First-principles data

crystal & symmetry & case & theory & remark & volume [Å³/atom] & observed \\
\hline
Ga4AlAs3Sb2 & Cm & -0.8% biaxial strain in the (001) plane & SevenNet-l3i5 (machine-learned potential) & - & 25.8 & - \\
TaRu2 & Fd-3m & - & DFT (PBE) & - & 15.6 & - \\
InN & P$\bar{6}$m2 & - & AM05 & - & 13.4 & InN (P63mc): volume = 15.39 Å³/atom (diffraction) \\
CoRuSi$_2$ & P2$_1$ & biaxially strained by -3% in the (001) plane & MACE-MPA-0 (machine-learned potential) & - & 11.7 & - \\
BP & P$\bar{6}$m2 & - & rev-vdW-DF2 & - & 16.0 & BP (F-43m): volume = 11.77 Å³/atom (diffraction) \\
SnPbF$_4$ & C222$_1$ & - & DFT (PBEsol) & - & 17.5 & - \\
WNb & R$\bar{3}$m & - & PET-OMat-S (machine-learned potential) & - & 17.6 & - \\
tetragonal Mn2Sb & P4/nmm & - & SevenNet-0 (machine-learned potential) & not the ground state & 16.7 & volume = 18.17 Å³/atom (diffraction) \\
ZnLaSbO & P4/nmm & - & SevenNet-0+D3(BJ) (machine-learned potential) & - & 20.8 & - \\
CdMg$_3$O$_4$ & Pm$\bar{3}$m & - & SevenNet-0 (machine-learned potential) & - & 11.0 & - \\
Al$_2$InLuAs$_4$ & P4/mmm & - & CHGNet 0.3.0 (machine-learned potential) & - & 21.6 & - \\
AlGa$_5$P$_6$ & Pm & - & PET-OMat-S (machine-learned potential) & - & 20.9 & - \\
AsPSeTe$_2$ & R3m & - & PBE+D3(BJ) & - & 24.3 & - \\
Nd2VCrO6 & P4/mmm & - & PET-OMat-S (machine-learned potential) & - & 12.0 & - \\
AlCrTaC & P6$_3$mc & - & DFT (PBEsol) & - & 12.5 & - \\
SnMnLiO$_4$ & Imma & - & PBE+U & - & 12.0 & - \\
antifluorite K$_2$Te & - & under 1 GPa pressure & CHGNet 0.3.0 (machine-learned potential) & - & 43.9 & K2Te (Fm-3m) at ambient pressure: volume = 45.15 Å³/atom (diffraction) \\
Mn$_2$BiSbO$_6$ & R3 & ISPIN = 1 & PBEsol+U & - & 11.1 & - \\
Ni$_4$YB & P6/mmm & biaxially strained by +3.6% in the (10$\bar{1}$0) plane & DFT (r2SCAN) & - & 12.7 & - \\
Ga4SbAs2P & P-42m & +3% biaxial strain in the (001) plane & GFN1-xTB (tight binding) & - & 25.5 & - \\
1T-PtS$_2$ & P$\bar{3}$m1 & - & DFT (LDA) & - & 16.6 & volume = 18.26 Å³/atom (diffraction) \\
ilmenite-type MnSnO$_3$ & - & - & DFT (PBEsol) & - & 11.9 & volume = 12.02 Å³/atom (diffraction) \\
AlInSb$_2$ & Cm & biaxially strained by +0.75% in the (010) plane & PET-MAD-S 1.6 (machine-learned potential) & - & 32.4 & - \\
Al$_3$In$_3$As$_2$Sb$_4$ & Cm & +0.75% [001] uniaxial strain & SevenNet-0 (machine-learned potential) & - & 30.6 & - \\
Ni$_3$Co$_3$FeMn & P$\bar{4}$m2 & biaxially strained by +1% in the (001) plane & MEAM (force field) & - & 11.4 & - \\
MgSiO3 & R3c & -1.6% uniaxial strain along [1-100] & rigid-ion Morse (force field) & - & 8.9 & unstrained MgSiO3 (Pbca): volume = 10.41 Å³/atom (diffraction) \\
W$_3$TaS$_7$Se & P3m1 & - & PBE+D3(BJ) & - & 18.0 & - \\
Ti$_2$CaPbO$_6$ & P4/mmm & - & SevenNet-0 (machine-learned potential) & - & 12.1 & - \\
InScN$_2$ & C2/m & biaxially strained by +1% in the (001) plane & PET-MAD-S 1.6 (machine-learned potential) & - & 12.1 & - \\
B2 IrLu & Pm$\bar{3}$m & - & PET-OMAD-S (machine-learned potential) & - & 18.3 & volume = 18.46 Å³/atom (diffraction) \\
TiZrPb$_2$O$_6$ & P4mm & +1.5% [100] uniaxial strain & DFT (PBE) & - & 14.1 & - \\
wurtzite AlSb & - & - & DFT (PBEsol) & - & 29.3 & AlSb (F-43m): volume = 28.86 Å³/atom (diffraction) \\